[HISS] SnZr2Hf2S10 (space group C2/m), nanosheet, 2 layers: me* = 0.46 mₑ
[rev-vdW-DF2] HfZrPd4In2 (space group P-6m2), (11-20) surface, 11.2 Å film: workfunction = 4.55 eV
[r2SCAN+D3(BJ)] Rh6Mg2C (space group Fm-3m), (111) facet, 13.6 Å film: workfunction = 4.69 eV
[SOGGA] Bi3Sb2Se (space group C2/m): N(E) within ~0.4 eV of EF = 0.451 states/eV per atom
[r²SCAN] Sn4Pd2Ir, slab model of the (10-11) surface, about 11 Å thick (on the ordered crystal's own axes), with Pb for the outermost Sn: N(E) within ~0.2 eV of EF = 0.454 states/eV per atom
[r²SCAN] AgLaMg2 (space group F-43m), point defect Al_Mg (next to 4 Ag and 4 Mg), 1 in 16: ΔE_sub = -0.23 eV
[rev-vdW-DF2] CuAl2, slab model of the (010) surface, about 8 Å thick ({110} on the underlying cubic axes), with Ni for the outermost Cu: workfunction = 4.00 eV
[PBEsol] WTa3C3 (space group R3m), (11-20) facet, 7.7 Å film: surface energy per unit area = 3.56 J m-2
[HSE06] MoCsO3 (space group P21/m), (110) facet, 8.0 Å film: net magnetization = 0.20 μ_B/atom
[LDA] CuBi2O4 (space group I4/mmm), (100) facet, 7.8 Å film: workfunction = 5.29 eV; vs measured: CuBi2O4 (P4/ncc): work function 5.79 eV (film, UPS secondary-electron cutoff)
[MACE-MPA-0 (machine-learned potential)] HgRbCsF6 (space group P3m1), point defect O_i⁰, 27-atom cell, from the pure elements: E_form = 1.50 eV
[HSE06+D3] Al2Si2P3Br3 (space group P31m), nanosheet, 2 layers: computed VBM–CBM gap = 3.04 eV
[r²SCAN] BaIrIn2 (space group R3m), (11-20) surface, 9.3 Å film: ⟨dNN⟩ = 2.815 Å, slab thickness d between the centres of the outermost atoms = 7.708 Å, minimum distance between any two atoms = 2.657 Å
[r²SCAN] ZrNi4Cu (space group F-43m), Pt substituting for Ni, 1 in 16: N(E) within ~0.4 eV of EF = 0.645 states/eV per atom
[LDA] Sn4ZnRh2 (space group R-3m), point defect Ag_Zn, 1 in 4 (remark: doubtful: it includes the strain energy of another functional's geometry): ΔE_sub = 0.10 eV
[r²SCAN] BiSrO3 (space group R3): bulk modulus = 95 GPa